Within r2SCAN, Ce2FeReN6 (P2_1/c, no. 14) is found to have a calculated E_gap of 0.00 eV. LaPtBH (P4/nmm, no. 129) was studied in r2SCAN, where its calculated E_gap equals 0.00 eV. orthorhombic perovskite strontium stannate (Pnma, no. 62) was studied in TASK, where its calculated E_gap equals 3.35 eV. When it is measured, the band gap is 4.1 eV. CsK2TaS4 (Cmc2_1, no. 36) was studied in HSE06, where its calculated E_gap equals 3.63 eV. Within HSE06, LiBC2N4 (Pc, no. 7) is found to have a calculated E_gap of 6.55 eV. Rb3NaI2 (P-3m1) was studied in HSE06, where its calculated E_gap equals 0.00 eV. Within r2SCAN+rVV10, CaGe2Cl4 (P-3m1, no. 164) is found to have a calculated E_gap of 0.69 eV. Within HSE06, HgPtF6 (R-3m, no. 166) is found to have a calculated E_gap of 3.86 eV. Within PBE, SmCoO3 (Pnma) (remark: 4f levels left out) is found to have a calculated E_gap of 0.26 eV. Within HSE06, Cr2Se3 (R-3c) is found to have a calculated E_gap of 0.48 eV. In2AlRhS6 (R3, no. 146) was studied in r2SCANh, where its calculated E_gap equals 2.16 eV. Cs2ZnMn2Te4 (P4_2/nnm, no. 134) was studied in HSE06, where its calculated E_gap equals 2.70 eV.